gray As in R-3m, sheet, 4 layers by HSE06+D3(BJ) → calculated VBM–CBM gap 0.00 eV; vs expt.: bulk As (amorphous): band gap = 1.18 eV (300 K)
Hf2VCN2 in P3m1, (11-20) slab, film 7.9 angstroms in thickness by HSE → DOS near EF (about ±0.2 eV) 0.234 states/eV per atom
hafnium zirconium oxide Hf3Zr3O2 in P1 by GGA-PBEsol → ΔHf -1.48 eV per atom
Rh2NiAl4 intermetallic in R-3m, neutral v(Ni), 28-atom supercell, referenced to the pure elements by HSE (remark: doubtful: it includes the strain energy of another functional's geometry) → ΔEf 1.73 eV
Pt2Cu intermetallic in P3m1, neutral Pt(Cu) (next to 3 Cu and 9 Pt), calculated in a cell of 36 atoms by GGA-PBEsol → DOS near EF (about ±0.4 eV) 0.891 states/eV per atom
HfRuPtSi2 in I-4m2, (100) surface, 3.9 Å film by HSE → WF 4.55 eV
Mn2Ni12InGa intermetallic in I4/mmm by r²SCAN → ΔHf -0.18 eV per atom
GeSi4 in I41/amd, (001) slab, H-passivated thin film, t = 13.7 Å by LAK → electron affinity (EA) 3.63 eV
SbTeBr in P3m1 by vdW-DF3-opt2 → calculated maximum bandgap in the neighbourhood of the Fermi energy 0.830 eV, calculated highest occupied to lowest unoccupied eigenvalue gap 0.830 eV
sodium actinium yttrium sulfide Na2AcYS4 in P2/m, neutral v(S) (next to 1 Ac, 3 Na and 2 Y), calculated in a cell of 32 atoms by HSE → calculated maximum bandgap in the neighbourhood of the Fermi energy 2.562 eV, calculated highest occupied to lowest unoccupied eigenvalue gap 0.643 eV
ScInN2 in C2/c, neutral Li interstitial, 32-atom cell, from the pure elements by WC (remark: doubtful: it includes the strain energy of another functional's geometry) → ΔEf 3.09 eV
Y4ScCu5 intermetallic in P4/mmm, (110) slab, film 9.6 angstroms in thickness by r2SCAN+SOC → WF 3.27 eV
AgSbTe2 in P-3m1, neutral Te vacancy (next to 3 Ag and 3 Sb), 36-atom cell, from the pure elements by BEEF-vdW (remark: doubtful: it includes the strain energy of another functional's geometry) → ΔEf -0.05 eV
Cs3ClBr2 in P-3m1, (10-10) surface, 13.0 Å film by HSE → calculated VBM–CBM gap 4.07 eV
cadmium platinum silicide Cd2Pt3Si in R-3m by N12 (remark: doubtful: the average over energy may be far from the value at the Fermi level itself, and can even change the other way) → DOS near EF (about ±0.4 eV) 0.275 states/eV per atom
Ag2CdP2S6, neutral P(S) in a sheet, calculated in a cell of 33 atoms by r²SCAN → total magnetic moment per cell 1 μ_B, largest on-site spin moment 0.337 μ_B
yttrium zinc nitride Y3ZnN in Cmcm, (100) slab, film 5.3 angstroms in thickness by HSE → calculated VBM–CBM gap 0.00 eV
TaWSSe3 in P-3m1 by HSE → DOS near EF (about ±0.4 eV) 0.274 states/eV per atom
Ta4GaSe4S4 in F-43m by HSE → cell volume per atom 21.0 Å^3/atom
niobium ruthenium germanide NbRuGe in P-6m2, neutral v(Ru), calculated in a cell of 36 atoms by vdW-DF3-opt2 → DOS near EF (about ±0.4 eV) 0.612 states/eV per atom
Cs2GeF2Cl4 in I4/mmm, (100) slab, film 7.0 angstroms in thickness by HSEsol+SOC → calculated Eg (direct) 4.949 eV
zirconium titanium sulfide ZrTi4S10 in P-3m1, P(S) (site 3 of 5), substitution level 1/30 by r2SCAN+D3(BJ) → calculated highest occupied to lowest unoccupied eigenvalue gap 0.000 eV
Y3ZrRh4 in P4/mmm, Hf substituting for Y (14-fold site), 1 in 12 by GGA-PBEsol → DOS near EF (about ±0.4 eV) 0.641 states/eV per atom
lautite (CuAsS) in Pnma by r²SCAN → lattice constant a 11.34 Å, cell length b 3.770 Å, cell parameter along the c axis 5.409 Å; vs expt.: a = 11.356, b = 3.754, c = 5.453 Å (diffraction, on the paper's own axes)
MgCdS2 in Cm by GGA-PBEsol → volumetric mass density 3.532 g/cc, ⟨dNN⟩ 2.463 Å, lattice constant a 13.47 Å, cell length b 4.070 Å, cell parameter along the c axis 7.003 Å, conventional unit-cell parameter β 100.2 deg
MgZrPd2 intermetallic in Fm-3m, (110) slab, film 11.4 angstroms in thickness by r2SCAN+D3(BJ)-ATM → calculated VBM–CBM gap 0.00 eV
In2Ga6AsSb7 in Cm, neutral Sb vacancy (site 1 of 7), 48-atom cell by r²SCAN → mean outward NN displacement Δr around the defect -0.397 Å, largest displacement magnitude among host-lattice atoms 0.732 Å
hafnium niobium carbide Hf2Nb16C15 in P1, pair in the far arrangement by MS-PBEl → DOS near EF (about ±0.4 eV) 0.303 states/eV per atom
Fe3PtPd2 intermetallic in Pmmm, (110) slab, film 6.5 angstroms in thickness by HSE → WF 4.64 eV
Mn3Ga2Al2 intermetallic in C2/m, (100) slab, film 8.1 angstroms in thickness by r²SCAN → ⟨dNN⟩ 2.597 Å, extent of the slab's atomic coordinates along the surface normal 7.328 Å, shortest interatomic distance 2.549 Å
Rh4PtAl5 intermetallic in P4/mmm, (110) slab, film 8.3 angstroms in thickness by GGA-PBEsol → surface formation energy 1.93 J m⁻²
In4Ga2AsSb5 in P3m1, neutral Ga(Sb) (site 4 of 5), 36-atom supercell, referenced to the pure elements by GGA-PBEsol (remark: doubtful) → ΔEf 1.05 eV